DFT results

We ran HSE on praseodymium oxytelluride (I4/mmm) (remark: 4f levels left out) and found that its calculated energy gap is 2.41 eV. In experiments on it, the optical gap is 2.6 eV (roughly, at an unstated temperature, from a diffuse-reflectance Tauc plot, on a powder). When gallium antimonate (Cmmm) is calculated with an optimally tuned hybrid with spin-orbit coupling, the calculated energy gap is 3.95 eV.